First-principles data

Formula	Symmetry	Method	Result	measured
tetragonal EuTiO3	-	DFT-r2SCAN	volume per atom 12 Å^3/atom	EuTiO3 (Pm-3m): volume 11.91 Å³/atom (diffraction)
hexagonal Mn2Cu3Si	P6_3/mmc, no. 194	DFT-r2SCAN	total magnetic moment per atom 0.0 μB/atom	-